First-principles data

With MACE-MPA-0 (machine-learned potential), we obtain for ThHg2 (P6_3/mmc, hexagonal) (remark: doubtful: it relaxed to a cell whose proportions differ from the given one's by over 8%) a lowest Γ-point phonon frequency excluding acoustic modes (imaginary reported as negative) of 42.75 cm-1.

With DFT-PBE, we obtain for ordered Sc0.25Al0.75N (Pm-3m, cubic) (at 8 GPa) (remark: without LO-TO splitting) a highest optical phonon frequency at Γ of 721 cm-1.

With DFT-PBE, we obtain for Ta3VO8 (P2/m, monoclinic) an a of 4.834 Å, a length of lattice vector b of 3.000 Å, a length of lattice vector c of 9.709 Å, a density ρ of 8.514 g/cm^3, an average nearest-neighbor distance of 1.992 Å and a β (conventional cell) of 90.19 deg.

Calculations on ordered SrHf0.5Zr0.5O3 (Fm-3m, cubic) (at 3 GPa) with DFT-PBEsol (remark: doubtful) yield a hole effective mass (harmonic mean over directions) of 1.239 mₑ.

With PBE0, we obtain for tetragonal lead titanate (P4mm, tetragonal) (+2.4% biaxial strain in the (100) plane) a calculated band gap of 4.02 eV.

With MACE-MPA-0 (machine-learned potential), we obtain for FeCoGa2 (P4/mmm, tetragonal) (-1.2% uniaxial strain along [110]) a mean atomic volume of 12.1 Å3/atom.

With DFT (LDA), we obtain for B3N2Sb (C2/m) a mean atomic volume of 11.1 Å3/atom.

With DFT-PBE, we obtain for ordered Sn0.5Si0.5C (P6_3mc, hexagonal) (-1.5% uniaxial strain along [0001], other dimensions held) a total (electronic + ionic) dielectric constant of 12.1.

With HSE06@PBE, we obtain for cubic lanthanum aluminate (Pm-3m, cubic) (-2.4% biaxial strain in the (111) plane) a calculated band gap of 5.17 eV. In experiments on unstrained LaAlO3 (amorphous), the band gap is 5.6 eV.

Calculations on Rb2Na2PBr (P4mm, tetragonal) with DFT-PBE yield a formation enthalpy of -0.75 eV/atom.

Calculations on α-manganese telluride (P6_3/mmc, hexagonal) (-1.5% uniaxial strain along [0001]) with DFT-PBE yield a mean atomic volume of 23.3 Å3/atom. In experiments on unstrained MnTe (P63/mmc), the volume is 24.89 Å³/atom (diffraction).

Calculations on CoNi3Si8 (I4/mmm) with GFN1-xTB (tight binding) yield a mean atomic volume of 14.5 Å3/atom.

Calculations on CoPdGe2 (Pmn21) (-1.5% uniaxial strain along [100]) with PW91 yield a density of states N(E) averaged over approximately EF ± 0.2 eV of 0.423 states/eV per atom, a strain energy of 0.606 meV atom⁻¹ and a uniaxial stress (tension positive) of -0.864 GPa.

Calculations on RuSi (Fm-3m) with SCAN yield a mean atomic volume of 14.0 Å3/atom.

Calculations on Sn3PO4F3 (R3) with DFT-PBE (remark: doubtful) yield a hole effective mass (harmonic mean over directions) of 3.933 mₑ.

With DFT-PBEsol, we obtain for Ni2AgSn (Fm-3m, cubic) (+1.2% biaxial strain in the (110) plane) a density of states N(E) averaged over approximately EF ± 0.2 eV of 0.557 states/eV per atom, a mean carrier speed at the Fermi energy of 6.247 10⁵ m/s, a strain energy of 2.928 meV atom⁻¹ and a direction-averaged in-plane stress σip (positive for tension) of 2.778 GPa.